crystal & case & method & remark & highest-frequency Γ mode without LO–TO splitting [1/cm] & expt. \\
\hline
2H-tungsten diselenide & 1.5 GPa & PET-OMAD-S+D3(BJ) (machine-learned potential) & without LO-TO splitting & 316 & WSe2 (P63/mmc) at ambient pressure: highest zone-centre phonon = 310 cm⁻¹ (resonant Raman scattering) \\